DFT results

Crystal, Symmetry, System, Functional, Cell volume per atom [Å³/atom], expt.
In2PO5, "P-1, no. 2", "(001) biaxial strain, ε = -1.5%", MACE-MPA-0+D3(BJ) (machine-learned potential), 12.6, unstrained In2PO5 (P-1): volume = 12.28 Å³/atom (diffraction)
Sc-Nb-Sn compound ScNbSn4, "F222, no. 22", "(010) biaxial strain, ε = +2%", revPBE, 23.7, -
Bi3SbS3Te3, "R3m, no. 160", -1% axial strain in the [1-100] direction, PBE+D3(BJ), 28.6, -
W-Mo compound WMo, "Cmme, no. 67", at 3 gigapascals, DFT-PBEsol, 15.4, -
CuZn, R-3m, -, DFT (LDA), 11.9, CuZn (Pm-3m): volume = 12.77 Å³/atom (diffraction)
magnesium cadmium sulfide MgCdS2, "R-3m, no. 166", -0.8% axial strain in the [11-20] direction, DFT-PBE, 19.3, -
GeSi7, "P-43m, no. 215", "(001) biaxial strain, ε = -2.25%", PET-OMat-S (machine-learned potential), 20.2, -
MgS2, R-3m, -, SevenNet-l3i5 (machine-learned potential), 21.0, -
GeSi2O6, "C222, no. 21", at 3 gigapascals, DFT-PBEsol, 14.3, -
In3P2As, P3m1, P3m1 order with 17% unlike pairs, MACE-MPA-0+D3(BJ) (machine-learned potential), 26.8, -
stishovite (silica), -, -, revTPSS, 7.9, volume = 7.77 Å³/atom (diffraction)
Nb2MoGeSi5, "Cm, no. 8", -, PET-OMat-S (machine-learned potential), 14.7, -